formula	space group	system	expt.	theory	remark	result
Sn2GeSeTe2	P3m1	(11-20) surface, 6.4 Å film	-	PET-OMAD-S (machine-learned potential)	-	surface energy 0.47 J/m2
rhombohedral YLuAsBi	R3m, no. 160	-	-	DFT (PBE)	-	DOS near EF (about ±0.2 eV) 0.181 states/eV per atom; Fermi-surface average of vF 6.594 10⁵ m/s
GaBP2	R3m	neutral Cu interstitial, under +1% of biaxial strain in the (0001) plane ({111} on the underlying cubic axes), 28-atom cell	-	DFT (PBEsol)	-	calculated energy separation between the highest filled and lowest empty states 0.000 eV
rhombohedral BiAs (bismuth arsenide)	R3m, no. 160	-	-	DFT (LDA)	-	calculated energy separation between the highest filled and lowest empty states 0.000 eV
monoclinic GdAlO3 (gadolinium orthoaluminate)	C2/m, no. 12	-	-	MACE-MPA-0 (machine-learned potential)	-	Debye temperature derived from elastic moduli 457.8 K
rhombohedral MoFePt2Sn2	R3m, no. 160	-	-	DFT (PBE)	doubtful	DOS near EF (about ±0.4 eV) 0.909 states/eV per atom; near-EF spin polarization -24.35 %
(11-20)-oriented rhombohedral YSc2AlN4 surface	R3m, no. 160	7.9 Å thick layer	-	DFT (PBE)	-	E_vac − E_CBM 2.52 eV
C15 CaAl2	Fd-3m	La substituting for Ca, 25% La	-	DFT (PBE)	-	DOS near EF (about ±0.4 eV) 0.529 states/eV per atom
cubic VNiSi	F-43m, no. 216	neutral vanadium self-interstitial, 24-site supercell	-	optB86b-vdW	-	near-EF spin polarization 38.21 %; total magnetic moment per cell 5.613 μB; maximum spin magnetic moment on a single atom 0.989 μB
alpha-plumbous oxide	P4/nmm, no. 129	free-standing 2D crystal, number of layers: 3	bulk PbO (α-PbO litharge, tetragonal, P4/nmm): band gap 1.92 eV	DFT (LDA)	-	calculated energy gap 1.56 eV
(100)-oriented orthorhombic MoMn surface	Cmmm, no. 65	10.9 Å thick layer	-	DFT (PBE)	-	surface energy 2.41 J/m2
(110)-oriented tetragonal CoNiSi4 surface	I4_1/amd, no. 141	7.6 Å thick layer	-	DFT (LDA)	doubtful: it includes the strain energy of another functional's geometry	surface energy 1.94 J/m2
triclinic BaSrCd4P4	P-1, no. 2	-	-	DFT (PBE)	-	calculated largest gap near EF 0.637 eV; calculated energy separation between the highest filled and lowest empty states 0.637 eV
CdZn5O6	P3m1	neutral Li interstitial, 36-atom cell, from the pure elements	-	SevenNet-0+D3(BJ) (machine-learned potential)	-	formation energy E_f -1.49 eV
TiSSe	P-3m1	sheet, 2 layers	-	PBE+D3(BJ)	-	E_vac − E_VBM 6.15 eV
zinc-blende SiGe	-	-	-	GFN1-xTB (tight binding)	-	V/N 23.1 Å³/atom
(010)-oriented orthorhombic IrPdGe2 surface	Pmc2_1, no. 26	12.4 Å thick layer	-	DFT (PBEsol)	-	surface energy 1.70 J/m2
tetragonal TiAu4	I4/m, no. 87	-	-	DFT (PBE)	doubtful	DOS near EF (about ±0.4 eV) 0.505 states/eV per atom
(100)-oriented orthorhombic In4AlSb5 surface	Imm2, no. 44	4.6 Å thick layer	-	DFT (PBE)	doubtful: it includes the strain energy of another functional's geometry	surface energy 0.35 J/m2
NiB	Cmcm	Co substituting for Ni, 1 in 12	-	DFT (PBE)	-	DOS near EF (about ±0.4 eV) 0.320 states/eV per atom
tetragonal MnZnS2	P4/mmm, no. 123	Fe_Mn, 1-in-8 replacement	-	SevenNet-l3i5 (machine-learned potential)	-	substitutional energy 1.03 eV
cubic S (elemental sulfur)	Pm-3m, no. 221	-	S (Fddd): volume 25.76 Å³/atom (298 K, diffraction)	DFT (LDA)	-	V/N 16.1 Å³/atom
CoAg	P-6m2	(11-20) surface, 8.0 Å film	-	DFT (PBEsol)	-	DOS near EF (about ±0.2 eV) 1.113 states/eV per atom; near-EF spin polarization -59.67 %; maximum spin magnetic moment on a single atom 1.793 μB
monoclinic SnSi4CGe4	Cm, no. 8	-	-	DFT (PBEsol)	-	DOS near EF (about ±0.4 eV) 0.118 states/eV per atom
(110)-oriented tetragonal Fe3Ni2 surface	I4/mmm, no. 139	7.1 Å thick layer	-	DFT (PBE)	-	calculated energy gap 0.00 eV
(010)-oriented orthorhombic TiNbB2 surface	Amm2, no. 38	4.9 Å thick layer	-	DFT (PBE)	-	mean nearest-neighbour (NN) spacing 2.038 Å; distance between the top and bottom atomic planes of the slab 3.151 Å; minimum interatomic distance 1.742 Å
NbAs	I41md	-	-	PET-MAD-S 1.6+D3(BJ) (machine-learned potential)	-	heat of formation -0.83 eV per atom
cubic V4Fe4BiSb3	P-43m, no. 215	-	-	DFT (LDA)	doubtful: it includes the strain energy of another functional's geometry	E_mix (ref. VFeSb and VFeBi, both F-43m) 3.445 meV atom⁻¹
tetragonal BaSrHfSnO6	I-4, no. 82	-	-	LAK	-	effective mass of electrons 0.40 mₑ
Ruddlesden-Popper Ba2ZrO4	-	Sb_Zr, 1-in-5 replacement	-	DFT (PBEsol)	-	substitutional energy 6.91 eV
rhombohedral BiSbTe3	R3m, no. 160	free-standing 2D crystal, number of layers: 2	-	PBE+D3	-	energy of cleavage 0.41 J/m2
orthorhombic HfZr2TiO8	C222, no. 21	-	-	DFT (r2SCAN)	doubtful: it includes the strain energy of another functional's geometry	heat of formation -3.67 eV per atom